Computed values

Q: What does DFT (PBEsol) give for CuAl2-type CrSb2 (I4/mcm) (spins alternating (001) planes)?
A: The DOS within ~0.4 eV of E_F is 1.096 states/eV per atom, the maximum site-projected spin moment is 0.000 Bohr magnetons and the energy relative to the FM-initialized state is 145.6 meV per Cr atom.
In the lab, CrSb2 (orthorhombic marcasite, Pnnm) shows an ordered moment of 1.9 μB (for Cr, neutron diffraction).

Q: What does PET-OMat-S (machine-learned potential) give for N2 V1 Zr1 (Pmm2, orthorhombic)?
A: The formation enthalpy is -1.2 eV/atom.

Task: estimate the PBE+D3(BJ) result for Al1 Ga1 In2 S6 (Cm, monoclinic).
Answer: conduction-band effective mass 0.46 m₀

Task: estimate the DFT (PBE) result for Li2TaNbO6 (R3) (+2% biaxial strain in the (0001) plane) (remark: doubtful).
Answer: harmonic mean of the directional hole effective masses 2.027 m₀

Q: What does HSE06+D4 give for Al2 In4 P3 Sb3 (Cm, monoclinic) (on the lattice of In4Al2P3As3)?
A: The calculated E_g (direct) is 1.057 eV.

Task: estimate the DFT (PBEsol) result for anatase-type ZrO2 (I41/amd) (remark: without LO-TO splitting).
Answer: top zone-centre optical mode 618 1/cm
Measurements on ZrO2 (monoclinic, P21/c) find a highest zone-centre phonon of 757 cm⁻¹ (highest Raman-active mode, Raman spectroscopy).

Task: estimate the DFT (PBEsol) result for K1 La1 O6 Ti2 (P4/mmm, tetragonal) (+2.4% shear strain between [100] and [001]).
Answer: elastic strain energy 2.105 meV/atom and stress in shear 2.389 GPa

Q: What does DFT (PBEsol) give for Ga3AlO6 (Cm) (+1% uniaxial strain along [010])?
A: The calculated bandgap is 2.6 eV.
As measured, Al0.5Ga1.5O3 (alloy, monoclinic beta, C2/m) has a band gap of 5.15 eV (film, XPS energy loss onset).

Q: What does PET-OMat-S (machine-learned potential) give for Hf1 N2 Ru2 Ti1 (P4mm, tetragonal)?
A: The formation enthalpy is 0.0 eV/atom.

Task: estimate the DFT-LDA result for ordered W0.5Mo0.5S2 (R3m, rhombohedral) (-2.4% biaxial strain in the (0001) plane).
Answer: conduction-band effective mass 0.50 m₀

Q: What does DFT (PBE) give for B2 Ge1 Mn1 Ni4 (I4/mcm, tetragonal)?
A: The magnetic moment is 0.3 μB per atom.

Task: estimate the r2SCAN meta-GGA result for Ge1 O8 Pb2 Si1 (Cmm2, orthorhombic).
Answer: G_H 86.80 GPa, VRH Young's modulus 226.3 GPa, Poisson's ratio ν_H in the Hill approximation 0.303, v_L (polycrystal) 6.180 km s⁻¹ and speed of sound (shear waves, polycrystal) 3.282 km s⁻¹

Q: What does DFT (PBEsol) give for Ge2 O6 Sn1 Zr1 (Fm-3m, cubic)?
A: The calculated E_g (direct) is 1.583 eV.

Q: What does EAM (force field) give for Au1 Co3 (Pm-3m, cubic)?
A: The v_L (polycrystal) is 4.458 km s⁻¹, the speed of sound (shear waves, polycrystal) is 2.079 km s⁻¹ and the Θ_D (elastic) is 299.4 K.

Q: What does PET-MAD-S 1.6 (machine-learned potential) give for ordered NiGe0.5Si0.5 (Pmn21, orthorhombic) (+0.75% uniaxial strain along [001])?
A: The elastic strain energy is 0.275 meV/atom and the axial stress under uniaxial loading (tensile positive) is 0.918 GPa.

Task: estimate the Stillinger-Weber (force field) result for ordered Cd0.5Zn0.5S (P3m1, trigonal) (+1% uniaxial strain along [0001]).
Answer: volume 22 Å³/atom